Computed values

Co-Cu-Al compound CoCu₂Al (P3m1, No. 156), at 10 GPa; GGA-PBEsol; lattice constant a 2.564 Å; lattice constant c 7.864 Å; density 7.898 g/cm³; mean distance to the nearest neighbour 2.430 Å; mean distance from the Cu site to its 12 nearest neighbours 2.526 Å
Co-Al compound Co₂Al₅ (P6₃/mmc, No. 194); GGA-PBEsol; lattice constant a 7.609 Å; lattice constant c 7.522 Å; density 4.452 g/cm³; mean distance to the nearest neighbour 2.365 Å; shortest distance from Al to its first shell of neighbours 2.322 Å; longest distance from Al to its first shell of neighbours 3.059 Å; vs measured: a = 7.671, c = 7.608 Å (Co2Al5 type), density = 4.329 g/cm³ (X-ray)
hafnium chloride HfCl₄ (P2/c, No. 13); PBE+D3(BJ); lattice constant a 6.308 Å; lattice constant b 7.387 Å; lattice constant c 6.175 Å; density 3.899 g/cm³; mean distance to the nearest neighbour 2.376 Å; β of the conventional cell 108.6 °; vs measured: a = 6.327, b = 7.377, c = 6.2 Å (diffraction, on the paper's own axes), density = 3.9 g/cm³
strontium bismuth tantalum oxide Sr₂BiTaO₆ (Pmm2, No. 25); GGA-PBEsol; lattice constant a 3.968 Å; lattice constant b 7.799 Å; lattice constant c 5.383 Å; density 6.590 g/cm³; mean distance to the nearest neighbour 2.089 Å
HfSi3C2Ge2 (P3m1), at 15 GPa; GGA-PBEsol; lattice constant a 2.986 Å; lattice constant c 13.76 Å; density 6.750 g/cm³; mean distance to the nearest neighbour 2.070 Å; mean distance from the Hf site to its 10 nearest neighbours 2.871 Å
Li-Co-Pb compound LiCo₆Pb₄ (R3̄m, No. 166); GGA-PBE; lattice constant a 5.566 Å; lattice constant c 20.66 Å
ruthenium cobalt palladium silicide Ru₂CoPdSi₈ (R3m, No. 160), at 6 GPa; GGA-PBEsol; lattice constant a 3.739 Å; lattice constant c 41.40 Å; density 5.884 g/cm³; mean distance to the nearest neighbour 2.349 Å
Co₂LiS₂O₂ (Cm, No. 8), (001) biaxial strain, ε = +1.6%; GGA-PBEsol; lattice constant a 10.45 Å; lattice constant b 6.158 Å; lattice constant c 6.303 Å; density 4.427 g/cm³; mean distance to the nearest neighbour 1.975 Å; shortest distance from S to its first shell of neighbours 2.181 Å